Simulation summary

Q: What does v2-sregTM give for Ta5Nb4 (I4/mmm)?
A: The average DOS within approximately ±0.2 eV of the Fermi level is 1.393 states/eV per atom.

Task: estimate the TPSS result for Sc3TiPd4 (I4/mmm) (+2% equibiaxial strain in (001)).
Answer: average DOS within approximately ±0.2 eV of the Fermi level 0.977 states/eV per atom

Task: estimate the DFT (LDA) result for beta′-TaRu (biaxially strained by +1% in the (100) plane, cell otherwise fixed).
Answer: average DOS within approximately ±0.2 eV of the Fermi level 1.015 states/eV per atom, average Fermi velocity 4.950 10⁵ m/s, E_strain 5.744 meV/atom and average in-plane stress (tensile positive) 6.079 GPa

Q: What does DFT-r2SCAN give for MoRuIrO6 (P3m1)?
A: The average DOS within approximately ±0.2 eV of the Fermi level is 0.252 states/eV per atom, the degree of spin polarisation around EF is 7.83 % and the maximum site-projected spin moment is 1.739 Bohr magnetons.

Q: What does DFT-PBEsol give for YHf2N3 (I4/mmm)?
A: The average DOS within approximately ±0.2 eV of the Fermi level is 0.236 states/eV per atom.

Task: estimate the DFT-PBEsol result for MgLa3Ru (Pm-3m) (biaxially strained by +1% in the (001) plane, cell otherwise fixed).
Answer: average DOS within approximately ±0.2 eV of the Fermi level 0.950 states/eV per atom, E_strain 2.145 meV/atom and average in-plane stress (tensile positive) 1.078 GPa

Q: What does DFT-HSE06 give for W3Cr2 (P4/mmm)?
A: The average DOS within approximately ±0.2 eV of the Fermi level is 0.242 states/eV per atom.

Q: What does DFT (LDA) give for W?
A: The average DOS within approximately ±0.2 eV of the Fermi level is 0.484 states/eV per atom and the average Fermi velocity is 7.992 10⁵ m/s.

Q: What does BEEF-vdW give for Nb3MoRu2 (P4/mmm) (-2% equibiaxial strain in (001))?
A: The average DOS within approximately ±0.2 eV of the Fermi level is 0.860 states/eV per atom and the average in-plane stress (tensile positive) is -6.816 GPa.

Q: What does OFR2 give for Sc2RuPt (Fm-3m)?
A: The average DOS within approximately ±0.2 eV of the Fermi level is 0.279 states/eV per atom and the average Fermi velocity is 5.287 10⁵ m/s.

Q: What does DFT-PBEsol give for Au2Pd4Sn3 (P-1)?
A: The average DOS within approximately ±0.2 eV of the Fermi level is 0.422 states/eV per atom.

Task: estimate the DFT-HSE06 result for Ag2Al (Cmcm).
Answer: average DOS within approximately ±0.2 eV of the Fermi level 0.243 states/eV per atom, VRH shear modulus G 18.51 GPa, Hill-averaged Young's modulus 52.04 GPa, ν_VRH 0.405, longitudinal sound speed in the polycrystalline material 3.807 km/s and polycrystalline transverse sound velocity 1.519 km/s

Q: What does LDA+SOC give for SrRuO3 (I4/mcm) (P = 4.5 GPa)?
A: The average DOS within approximately ±0.2 eV of the Fermi level is 0.738 states/eV per atom, the maximum site-projected spin moment is 0.783 Bohr magnetons and the largest magnitude of the atomic orbital moment μL is 0.016 Bohr magnetons.
Experiment gives SrRuO3 (Pnma) at ambient pressure an ordered moment of 1.4 μB (for Ru, neutron powder diffraction).

Q: What does DFT-PBEsol give for CuAuSn8 (C222) (biaxially strained by +1.6% in the (010) plane, cell otherwise fixed) (remark: doubtful)?
A: The average DOS within approximately ±0.2 eV of the Fermi level is 0.469 states/eV per atom.

Q: What does DFT-r2SCAN give for orthorhombic Cu3Ge?
A: The average DOS within approximately ±0.2 eV of the Fermi level is 0.263 states/eV per atom.

Task: estimate the DFT-PBEsol result for ZrPt6Al (P4/mmm).
Answer: average DOS within approximately ±0.2 eV of the Fermi level 0.500 states/eV per atom, VRH shear modulus G 100.2 GPa, Hill-averaged Young's modulus 265.1 GPa, elastic constant C11 345.2 GPa, elastic constant C12 199.7 GPa and elastic constant C13 202.0 GPa